Simulation summary

* SnGeO4 [I41/a]: LDA average volume per atom 10.1 A^3/atom
* ordered Ga0.25Al0.75As [P3m1, trigonal]: PBEsol average volume per atom 22.9 A^3/atom
* KZnAs [P63/mmc], +1.5% uniaxial strain along [0001]: PBEsol average volume per atom 26.2 A^3/atom; vs experiment: unstrained KZnAs (P63/mmc): volume = 26.43 Å³/atom (diffraction)
* tetragonal silicon disulfide, (001) plane strained biaxially by -4.5%: PBE average volume per atom 22.2 A^3/atom; vs experiment: unstrained SiS2 (I-42d): volume = 21.34 Å³/atom (diffraction)
* ordered Mg0.5Zn0.5O [P3m1, trigonal]: rigid-ion Morse (force field) average volume per atom 11.8 A^3/atom
* β-MgPd3 [Pm-3m]: LDA average volume per atom 14.4 A^3/atom
* KICl2 [R-3m]: r2SCAN average volume per atom 32.3 A^3/atom; vs experiment: KICl2 (P21/c): volume = 33.47 Å³/atom (diffraction)
* cubic lithium antimonide: vdW-DF-cx average volume per atom 17.9 A^3/atom; vs experiment: volume = 17.64 Å³/atom (diffraction)
* WRu2Al [Fm-3m, cubic]: PBEsol average volume per atom 14.0 A^3/atom
* AlB2-type lutetium diboride: PBE average volume per atom 11.2 A^3/atom; vs experiment: volume = 11.26 Å³/atom (diffraction)
* Cd2ZnS3 [P3m1]: PBE average volume per atom 23.9 A^3/atom
* antifluorite potassium selenide [Fm-3m, cubic]: vdW-DF-C09 average volume per atom 36.5 A^3/atom; vs experiment: volume = 37.69 Å³/atom (diffraction)
* fluorite-type SnO2 [Fm-3m]: PBEsol average volume per atom 11.0 A^3/atom; vs experiment: SnO2 (P42/mnm): volume = 11.97 Å³/atom (diffraction)
* B2 VRu [Pm-3m, cubic]: PBEsol average volume per atom 13.1 A^3/atom; vs experiment: volume = 13.37 Å³/atom (diffraction)
* osmium dioxide [P4_2/mnm, tetragonal]: PET-OMAD-S (machine-learned potential) average volume per atom 10.5 A^3/atom; vs experiment: volume = 10.75 Å³/atom (diffraction)
* ordered In0.5Ga0.5N [R-3m, rhombohedral], (0001) plane strained biaxially by -2%: PET-OMat-S (machine-learned potential) average volume per atom 11.1 A^3/atom